PBE0@PBE gives Al2InBP4 in P3m1 a computed band gap of 1.61 eV.

PBE gives AlGa4P4N in Cm a computed band gap of 0.44 eV.

LDA predicts that the (001) surface of InSc2N3 in Immm (19.4 Å film) has a computed band gap of 0.49 eV.

HSE06@PBE gives the (001) surface of ZnSnO3 in C2/m (5.9 Å film) a computed band gap of 3.55 eV. Measurements on ZnSnO3 (phase not stated) find a band gap of 3.5 eV (1e+20 carriers per cm³).

HSE06@PBE gives a nanosheet of CaCl2 (calcium chloride) in R-3m (1 layer) a computed band gap of 7.56 eV. In the lab, bulk CaCl2 (Pnnm) shows a band gap of 10.5 eV (single crystal, XPS and quantum yield).

HSE06 predicts that the (11-20) surface of ordered Cd0.5Zn0.5Te in P3m1 (6.7 Å film) has a computed band gap of 2.69 eV.

r2SCAN predicts that the (110) surface of Th in Fm-3m (5.3 Å film) has a computed band gap of 0.00 eV. Measurements on bulk Th (Fm-3m) find a band gap of 0 eV (a metal, no gap).

PBE0@PBE gives HfSiN2O in Cm a computed band gap of 5.24 eV.

WC predicts that a nanosheet of ordered W0.75Mo0.25S1.75Te0.25 in Cm (2 layers) has a computed band gap of 1.00 eV.

r2SCAN predicts that ordered W0.5Mo0.5 in Imma has a computed band gap of 0.00 eV.

r2SCAN gives HgZnSeTe in P3m1 (remark: doubtful: the gap is so narrow that the bands may be crossed or inverted) a computed band gap of 0.13 eV.

optB86b-vdW gives ordered WSi1.5Ge0.5 in Amm2 a computed band gap of 0.00 eV.

PBE gives the (010) surface of SnInAg in Cm (8.5 Å film) a computed band gap of 0.00 eV.

PBEsol predicts that the (10-10) surface of HgCaSb in P-62m (6.9 Å film) has a computed band gap of 0.00 eV.

vdW-DF2 gives the (010) surface of Al5GaSb6 in Cm (6.6 Å film) a computed band gap of 0.30 eV.

PBE+D3(BJ) predicts that a nanosheet of BO2N in Pmm2 (1 layer) has a computed band gap of 0.35 eV.

GLLB-SC predicts that a nanosheet of ordered SnS1.5Se0.5 in Pm (1 layer) has a computed band gap of 2.01 eV.

HSE06@PBE predicts that the (100) surface of Ga3As2Sb in Imm2 (4.1 Å film) has a computed band gap of 2.00 eV.

optB88-vdW gives 1T-HfS2 in P-3m1 a computed band gap of 1.12 eV. As measured, it has a band gap of 1.96 eV (n-type).

HSE06@PBE predicts that the (110) surface of Ga3P2As in Cmc21 (7.6 Å film) has a computed band gap of 2.33 eV.

GW (G₀W₀@PBE) gives ordered Al0.5Ga0.5N in P4/mmm a computed band gap of 2.39 eV.

HSE06@PBE gives the (10-10) surface of ZnMg2O3 in P-3m1 (5.1 Å film) a computed band gap of 3.71 eV.

PBE+D4 predicts that the (100) surface of ordered ZnS0.4Se0.6 in I-4m2 (8.0 Å film) has a computed band gap of 2.04 eV. When ZnS0.4Se0.6 (alloy, F-43m) is measured, the band gap is 2.83 eV (film, optical transmittance).

r2SCAN+rVV10 predicts that a nanosheet of Ga3Te2Se in Cm (2 layers) has a computed band gap of 1.61 eV. In experiments on Ga3Te2Se (alloy, C2/m), the band gap is 1.78 eV (nanostructure, room-temperature photoluminescence).